First-principles data

Calculations on CdZn2O3 (Cm) with DFT (PBE) yield a volume of 13.7 Å³/atom.
With DFT (PBE), we obtain for InAlN2 (P-6m2) a volume of 13.0 Å³/atom.
Calculations on As₂P₅I₃ (Cm) (pressure: 4 GPa) with DFT (LDA) yield a volume of 21.9 Å³/atom.
With SevenNet-l3i5 (machine-learned potential), we obtain for Ta3NbO10 (Pm) a volume of 14.3 Å³/atom.
Calculations on PdCo (C2/m) with MACE-MPA-0 (machine-learned potential) yield a volume of 13.4 Å³/atom.
Calculations on Si₅Ge₂Sn₃ (R3m) (pressure: 1.5 GPa) with DFT (PBEsol) yield a volume of 23.9 Å³/atom.
Calculations on Pt₂GaBi (Pmmn) (biaxially strained by -1% in the (001) plane) with DFT (PBEsol) yield a volume of 19.4 Å³/atom.
With PET-OMat-S (machine-learned potential), we obtain for TiWCu₄ (F4̄3m) a volume of 13.3 Å³/atom.
Calculations on ZrGe₂O₆ (C222) with MACE-MPA-0 (machine-learned potential) yield a volume of 19.9 Å³/atom.
With SevenNet-0 (machine-learned potential), we obtain for NaHZr₂O₅ (Cm) a volume of 13.3 Å³/atom.
With DFT (PBE), we obtain for V6AlSiC4 (P-6m2) a volume of 10.8 Å³/atom.
Calculations on Sr₃Ti₂SnO₉ (P4/mmm) (-1.2% uniaxial deformation along [100]) with DFT (PBE) yield a volume of 12.7 Å³/atom.
In the lab, unstrained AlSb (F-43m) shows a volume of 28.86 Å³/atom (diffraction). Calculations on AlSb (F-43m) (-1.2% biaxial strain in the (001) plane) with PET-MAD-S 1.6+D3(BJ) (machine-learned potential) yield a volume of 28.8 Å³/atom.
Calculations on L12 Ni₃Pt (Pm3̄m) (biaxially strained by +0.75% in the (001) plane) with MEAM (force field) yield a volume of 12.0 Å³/atom.
Experimentally, Co2Si (Pnma) has a volume of 10.89 Å³/atom (diffraction). Calculations on dicobalt silicide (Co₂Si) (P6̄2m) with DFT (PBEsol) yield a volume of 10.9 Å³/atom.
In experiments on Li3Sb (Fm-3m), the volume is 17.64 Å³/atom (diffraction). Calculations on trilithium antimonide (Li₃Sb) (Fm3̄m) with DFT (PBEsol) yield a volume of 17.1 Å³/atom.